Crystal & Symmetry & Case & Theory & Remark & Result & experiment \\
\hline
Zr$_2$Cd & P6$_3$/mmc & - & PBEsol & doubtful & lowest optical-branch frequency at the BZ center (negative for an imaginary mode) 40.33 cm⁻¹ & - \\
TiNb$_2$AlC$_3$ & R3m & - & PBEsol & - & cell volume per atom 12 Å³ per atom & - \\
Sr$_2$In$_2$O$_2$Te$_3$ & C2/m & - & r2SCAN+D4 & - & electron band mass 0.98 m_0 & - \\
BaAlGaSe$_4$ & Ama2 & - & r2SCAN & - & cell volume per atom 29 Å³ per atom & - \\
TlCdInCl6 & P312 & - & HSE06 & - & calculated direct band gap 4.561 eV & - \\
WRu2Ir & Ama2 & - & HSE06 & - & density of states N(E) averaged over approximately E$_F$ ± 0.2 eV 0.312 states/eV per atom & - \\
ordered In$_{0.25}$Ga$_{0.25}$Al$_{0.5}$N & I$\bar{4}$2m & - & G0W0+BSE & - & real part of the complex refractive index at 589 nm with excitonic effects 2.348 & - \\
hexagonal zirconium monoxide & P$\bar{6}$2m & +1.6% uniaxial strain along [1-100] & HSE06 & - & cell volume per atom 13 Å³ per atom & unstrained ZrO (Fm-3m): volume = 12.33 Å³/atom (diffraction) \\
heazlewoodite (trinickel disulfide) & - & - & PBEsol & - & ΔH$_f$ -0.5 eV per atom & formation enthalpy = -216.3 kJ/mol (hexagonal, 298 K) \\
ReCoB$_2$ & Amm2 & - & HSE06 & - & calculated VBM–CBM gap 0.0 eV & - \\
MgHgZn$_2$S$_4$ & R3m & - & HSE06 & - & calculated VBM–CBM gap 1.9 eV & - \\
V$_3$ZrS$_5$Te$_3$ & P3m1 & on the lattice of Hf3ZrS5Te3 & HSE12s & - & calculated VBM–CBM gap 0.0 eV & - \\
CsRbIn$_2$Br$_6$ & Cm & - & MS0 & - & ΔH$_f$ -1.4 eV per atom & - \\
CdHg$_5$S$_2$Se$_4$ & P1 & - & r2SCAN & - & lowest optical-branch frequency at the BZ center (negative for an imaginary mode) 19.15 cm⁻¹ & - \\
Gd$_2$Mn$_2$Si$_5$Ge & Amm2 & - & PBEsol+SOC & - & density of states N(E) averaged over approximately E$_F$ ± 0.2 eV 0.571 states/eV per atom; largest local spin magnetic moment μ$_{spin}$ 6.729 Bohr magnetons; maximum absolute local orbital moment 0.055 Bohr magnetons & - \\
CdHfN2 & R-3m & +1.6% biaxial strain in the (0001) plane & r2SCAN+SOC & - & cell volume per atom 13 Å³ per atom & - \\
Zr$_2$WRh & P4/mmm & - & PBEsol & - & density of states N(E) averaged over approximately E$_F$ ± 0.2 eV 0.683 states/eV per atom; ⟨v$_F$⟩ 3.778 10⁵ m/s; G$_{VRH}$ 60.58 GPa; polycrystalline Young's modulus (Hill) 163.6 GPa; c$_{11}$ 246.5 GPa; c$_{12}$ 175.5 GPa & - \\
Cd$_2$HgMgS$_4$ & Pmm2 & - & PBEsol & - & lowest optical-branch frequency at the BZ center (negative for an imaginary mode) 32.02 cm⁻¹ & - \\
ordered Ba$_{0.25}$Sr$_{0.75}$O & Cmmm & - & TPSS & - & ΔH$_f$ -2.7 eV per atom & - \\
AuNCO & Cmcm & - & rev-vdW-DF2 & doubtful & m$_h$* (harmonic average over directions) 0.505 m_0 & - \\
ScIr2Ga & Fm-3m & - & PBEsol & - & lowest optical-branch frequency at the BZ center (negative for an imaginary mode) 155.7 cm⁻¹ & - \\
Sc$_2$RhZn$_3$ & R$\bar{3}$m & - & LDA & - & cell volume per atom 15 Å³ per atom & - \\
Al5C3N & P63mc & -1% uniaxial strain along [11-20] & HSE06 & - & calculated direct band gap 2.510 eV & - \\
SrPdF$_6$ & R$\bar{3}$ & - & evGW0@PBEsol & - & calculated VBM–CBM gap 6.5 eV & - \\
ordered Ta$_{2.5}$Nb$_{0.5}$Si & P$\bar{4}$m2 & - & r2SCAN & - & ΔH$_f$ -0.3 eV per atom & - \\
Bi2CeLi3 & P-3m1, trigonal & - & PBEsol & - & ΔH$_f$ -0.7 eV per atom & - \\
ordered Zr$_{0.25}$Ti$_{0.75}$N & Pmmm & - & PBEsol & - & cell volume per atom 10 Å³ per atom & - \\
Ta$_2$V$_3$Ni & R$\bar{3}$m & - & LDA & doubtful: it includes the strain energy of another functional's geometry & ΔH$_f$ -0.1 eV per atom & - \\
BaYTe2F & P4/mmm & - & PBEsol & - & m$_h$* (harmonic average over directions) 0.346 m_0; G$_{VRH}$ 26.86 GPa; polycrystalline Young's modulus (Hill) 68.39 GPa; c$_{11}$ 108.3 GPa; c$_{12}$ 24.62 GPa & - \\
ReRu$_2$ & P6$_3$/mmc & - & r2SCAN & - & ρ$_{0λ}$ along c 6.866 10⁻¹⁶ Ω m² & - \\
Ta$_5$V$_2$ & R$\bar{3}$m & - & PET-OMAD-S (machine-learned potential) & without LO-TO splitting & highest optical phonon frequency at Γ 202 cm⁻¹ & - \\
WTi$_2$S$_2$Se$_4$ & Cm & - & PBEsol & - & density of states N(E) averaged over approximately E$_F$ ± 0.2 eV 0.501 states/eV per atom & - \\